Simulation summary

triclinic SrAs$_2$Se$_4$ (space group P1, no. 1) was studied in r²SCAN, where its Debye temperature derived from elastic moduli equals 147.9 K.
Au5Ga2Sn2 (space group P-1) was studied in PBEsol, where its Debye temperature derived from elastic moduli equals 169.6 K.
Within r²SCAN, tetragonal K$_2$ICl (space group P4/mmm, no. 123) is found to have a Debye temperature derived from elastic moduli of 170.5 K.
Within SevenNet-0 (machine-learned potential), Mn2IrO4 (space group Cmmm) is found to have a Debye temperature derived from elastic moduli of 305.1 K.
Within MACE-MPA-0 (machine-learned potential), cubic GaAlSr$_6$O$_2$ (space group Fm-3m, no. 225) is found to have a Debye temperature derived from elastic moduli of 287.7 K.
Within PBEsol, orthorhombic Pd$_5$Mo (space group Cmmm, no. 65) is found to have a Debye temperature derived from elastic moduli of 376.6 K.
Within PET-OMat-S (machine-learned potential), monoclinic In$_3$PAs$_2$ (space group Pm, no. 6) is found to have a Debye temperature derived from elastic moduli of 252.0 K.
tetragonal CaSr$_4$S$_5$ (space group I4/mmm, no. 139) was studied in PBEsol, where its Debye temperature derived from elastic moduli equals 353.6 K.
Within PET-MAD-S 1.6 (machine-learned potential), orthorhombic Hg$_3$MgSTe$_3$ (space group Amm2, no. 38) is found to have a Debye temperature derived from elastic moduli of 135.7 K.
orthorhombic Ga$_3$CuLa (space group Fmm2, no. 42) was studied in PBEsol, where its Debye temperature derived from elastic moduli equals 327.6 K. As measured, Ga3CuLa (I4mm) has a Debye temperature of 328 K (powder, calorimetric, heat capacity).
Within PBEsol, Mo2SiGe3 (space group Cm) is found to have a Debye temperature derived from elastic moduli of 580.6 K.
orthorhombic CdTl$_2$Se$_2$ (space group Pbam, no. 55) was studied in r²SCAN, where its Debye temperature derived from elastic moduli equals 90.56 K.
Sc3InSi4O14 (space group R-3m) was studied in SevenNet-0 (machine-learned potential), where its Debye temperature derived from elastic moduli equals 815.4 K.
La2Y2LuP5 (space group C2/m) was studied in MACE-MPA-0 (machine-learned potential), where its Debye temperature derived from elastic moduli equals 358.8 K.
Within PBEsol, orthorhombic W$_6$Ta$_5$Hf (space group Immm, no. 71) is found to have a Debye temperature derived from elastic moduli of 265.6 K.
monoclinic Al$_5$Cu$_2$AgCo$_2$ (space group Cm, no. 8) was studied in PBEsol, where its Debye temperature derived from elastic moduli equals 468.7 K.
Within PET-OMat-S (machine-learned potential), monoclinic In$_3$AlSr$_4$ (space group Pm, no. 6) is found to have a Debye temperature derived from elastic moduli of 177.8 K.
Within PBEsol, orthorhombic Ga$_2$CuSc (space group Cmcm, no. 63) is found to have a Debye temperature derived from elastic moduli of 400.5 K.
rhombohedral Bi$_3$ZnMg$_3$K (space group R3m, no. 160) was studied in PET-OMat-S (machine-learned potential), where its Debye temperature derived from elastic moduli equals 147.4 K.
Within HSE06, monoclinic Cu$_3$Sc$_3$Se$_4$S$_2$ (space group Cm, no. 8) is found to have a Debye temperature derived from elastic moduli of 314.3 K.
Within PBEsol, tetragonal Zn$_3$Cd$_2$S$_4$Se (space group I-4m2, no. 119) is found to have a Debye temperature derived from elastic moduli of 273.9 K.
BeHg3S4 (space group I-42m) was studied in PBEsol, where its Debye temperature derived from elastic moduli equals 216.9 K.
Within HSE06, tetragonal Al$_2$Zn$_2$Ca (space group I4/mmm, no. 139) is found to have a Debye temperature derived from elastic moduli of 361.6 K.
orthorhombic GaSc$_3$O (space group Cmcm, no. 63) was studied in MACE-MPA-0 (machine-learned potential), where its Debye temperature derived from elastic moduli equals 480.3 K.